First-principles data

According to r2SCAN, Nb2MoO8 in Cm has a crystallographic density Dx of 4.40 g/cm3, a formation energy with respect to competing phases of 20 meV per atom and a cohesive energy (E_coh) of 6.33 eV atom⁻¹.

According to r2SCAN, Li4NiSn4O12 in Pc has a magnetic moment of 0.00 μB/atom.

According to r2SCAN, the (110) facet of Ta2Ir2GaAs in I-42d has a specific surface energy of 2.47 J/m².

At the r2SCAN level, ZnRhO3 in C2/m shows a crystallographic density Dx of 6.42 g/cm3, a formation energy with respect to competing phases of 100 meV per atom, a cohesive energy (E_coh) of 4.22 eV atom⁻¹ and a DOS(EF) of 0.34 per eV per atom.

According to r2SCAN, Ce6MgN8 in Fm-3m has a bulk elastic modulus of 152 GPa.

According to r2SCAN+rVV10, Ta5SeS in I4mm has a magnetic moment of 0.00 μB/atom.

According to r2SCAN, the (110) facet of NiGaSi in F-43m (non-spin-polarized) has a specific surface energy of 1.50 J/m².

According to LDA, D019 yttrium trialuminide has a G-modulus of 46 GPa and a Young's modulus of 117 GPa.

At the r2SCAN level, the (22-3) facet of PdHf7O16 in C2/c (remark: perhaps lowered by a distortion) shows a specific surface energy of 1.47 J/m².

According to the study of doping limits (r2SCAN, against HSE06's band edges), Ag4Hg4V3O12(AsO4) in Cmc21 has an n-type doping limit (E_CBM − EF) of 1.14 eV.

According to G0W0 with spin-orbit coupling, Hg2AsCl in Pmma has a calculated Eg of 1.17 eV.

According to r2SCAN, VO2 in I4/m has a bulk elastic modulus of 147 GPa. In experiments on VO2 (monoclinic M1, P21/c), the bulk modulus is 213 GPa (300 K, high-pressure powder XRD).

According to r2SCAN, V5Pd51In8 in I4mm has an atomic volume of 15.4 Å³ per atom.

At the r2SCAN+U level, TlV15F48 in P-1 (remark: the magnetic order is undecided) shows a magnetic moment of 0.47 μB/atom.

At the r2SCAN level, the (100) surface of CaLuTl2 in P4/mmm shows an adsorption energy E_ads of N at the r2SCAN level of -1.66 eV.

At the r2SCAN level, NiPt in P2/m shows a calculated Eg of 0.00 eV. As measured, Pt0.5Ni0.5 (alloy, disordered fcc, Fm-3m) has a band gap of 0 eV (a metal, no gap).

According to r2SCAN, the (310) facet of Sc2Ir3Al9 in Cmcm has a work function Φ of 3.72 eV.

At the r2SCAN level, Ta3Mo2Bi2 in I4/mmm shows a magnetic moment of 0.00 μB/atom.

At the r2SCAN level, Ta2Nb2Ni2Pt3 in Cmmm shows a G-modulus of 105 GPa and a Young's modulus of 275 GPa.

According to r2SCAN, a neutral Tl vacancy in Na2Tl5Ag3Mg2Hg2S14 in C222 has a ΔM_tot per vacancy of 0.00 μ_B.

According to PBEsol, K2Ni3O7 in P-1 has a magnetic moment of 0.00 μB/atom.

At the PBEsol level, Sc8HfB12N2F in P-3m1 shows a magnetic moment of 0.00 μB/atom.

According to r2SCAN+rVV10, YSi in I41/amd (remark: the magnetic order is undecided) has a largest atom-resolved magnetic moment of 0.09 μ_B, a net magnetization of 0.06 T and an absolute value of the spin polarization at EF of 23 %.

At the r2SCAN level, MgAl2Si10O24 in Cm shows a G-modulus of 18 GPa and a Young's modulus of 48 GPa.